Experiment gives GaTe0.5Se0.5 (alloy, monoclinic, C2/m) a band gap of 1.8 eV (nanostructure, photoluminescence).
Task: estimate the revPBE+D3(BJ) result for a sheet of Ga2TeSe in P3m1 (4 layers).
Answer: computed smallest direct gap 0.829 eV

Task: estimate the PBE+D3(BJ) result for a sheet of In3GaTe4 in Pm (1 layer).
Answer: computed smallest direct gap 1.513 eV

In experiments on bulk AlAu2 (phase not stated), the band gap is 0 eV (metallic, no gap).
Task: estimate the GGA-PBEsol result for a (001)-oriented surface of MoSi2-type AlAu₂ (13.1 Å thin film).
Answer: computed energy gap 0.00 eV

Q: What does GGA-PBE give for RbCuTiP2 in P-4m2?
A: The computed energy gap is 0.80 eV.

Task: estimate the PET-OMAD-S (machine-learned potential) result for a (001)-oriented surface of cubic SnTe₂ in Pa3̄ (7.5 Å thin film).
Answer: surface energy γ 0.08 J/m²

Q: What does GGA-PBE give for a (110)-oriented surface of rock-salt PbTe in Fm3̄m (7.0 Å thin film)?
A: The nearest-neighbor distance averaged over all atoms is 3.201 Å, the geometric slab thickness excluding atomic radii is 4.546 Å and the minimum distance between any two atoms is 3.151 Å.

Task: estimate the r²SCAN result for a (112̄0)-oriented surface of rhombohedral ordered Sn₀.₂₅Si₀.₂₅Ge₀.₅ in R3m (slab thickness 6.2 Å, H-passivated).
Answer: E_vac − E_CBM 3.25 eV

Q: What does GGA-PBEsol give for rhombohedral ordered K₂Se₀.₅Te₀.₅ in R3̄m?
A: The min. optical phonon freq. at Γ (imag. as negative) is 45.44 cm-1.

Task: estimate the GGA-PBEsol result for neutral antisite Al on the Fe sublattice (Al(Fe)) in cubic AlFe₃H in Pm3̄m (supercell size: 40 atoms, reference: pure elements).
Answer: formation energy E_f 0.26 eV

Q: What does HSEsol give for a (112̄0)-oriented surface of trigonal CuAgCl₂ in P3m1 (5.9 Å thin film)?
A: The ionization potential is 6.87 eV.

Q: What does GGA-PBEsol give for a thin (101)-oriented layer of InRbTe₂ (t ≈ 8 Å, outermost Rb atoms replaced with K)?
A: The E_vac − E_CBM is 3.41 eV.

Q: What does GGA-PBE give for the (11-20) surface of GaAl4PAs4 in R3m (6.0 Å film)?
A: The computed energy gap is 0.38 eV.

Q: What does MACE-MPA-0 (machine-learned potential) give for tetragonal ordered Hf₀.₅Zr₀.₅N in P4/mmm?
A: The elastic stiffness c44 is 99.59 GPa, the Hill-averaged Poisson ratio is 0.298, the longitudinal wave speed c_L in a polycrystal is 6.463 km s⁻¹, the shear sound speed (polycrystalline) is 3.466 km s⁻¹ and the elastic Debye temperature θ_D is 504.2 K.

Q: What does revPBE give for orthorhombic Mo₂WCoSi₈ in Immm (remark: doubtful: it includes the strain energy of another functional's geometry)?
A: The E_f is -0.29 eV atom⁻¹.

Q: What does GGA-PBEsol give for a thin (111)-oriented layer of PtFe₃ (t ≈ 9 Å, outermost Fe atoms replaced with Cu)?
A: The net magnetization is 1.20 μB per atom.

Q: What does GGA-PBEsol give for rhombohedral Al₅Ag₂ in R3̄m?
A: The density of electronic states g(E) within roughly 0.2 eV on either side of the Fermi level is 0.348 states/eV per atom.

Q: What does DFT-LDA give for monoclinic Ti₃TaC₄ in C2/m?
A: The density of electronic states g(E) within roughly 0.4 eV on either side of the Fermi level is 0.234 states/eV per atom.

Task: estimate the GGA-PBEsol result for a (112̄0)-oriented surface of trigonal ZnHgSSe in P3m1 (8.0 Å thin film).
Answer: surface energy γ 0.16 J/m²

Task: estimate the rev-vdW-DF2 result for Bi at the Sn position (Bi(Sn)) (next to 1 S and 5 Se) in monoclinic Sn₂TiSSe₅ in Cm (site fraction 1/6).
Answer: ΔE_sub 0.32 eV

Q: What does GGA-PBEsol give for Ga at the Al position (Ga(Al)) (site 4 of 5) in monoclinic ordered In₀.₃₇₅Al₀.₆₂₅P in Cm (site fraction 1/10)?
A: The ΔE_sub is 0.38 eV.

Q: What does DFT-LDA give for a thin (0001)-oriented layer of VSi₂ (t ≈ 8 Å, outermost V atoms replaced with Cr)?
A: The work function Φ is 4.70 eV.

Measurements on As (R-3m) find a bulk modulus of 41.2 GPa (single crystal, single-crystal X-ray diffraction in helium at room temperature).
Q: What does rev-vdW-DF2 give for alpha-As?
A: The bulk modulus K is 49 GPa.

Q: What does r2SCAN+rVV10 give for the (110) surface of TiTaSi4 in F222 (6.2 Å film)?
A: The work function Φ is 4.29 eV.

Q: What does GGA-PBE give for a (101̄0)-oriented surface of hexagonal WN in P6₃mc (7.6 Å thin film)?
A: The surface energy γ is 1.31 J/m².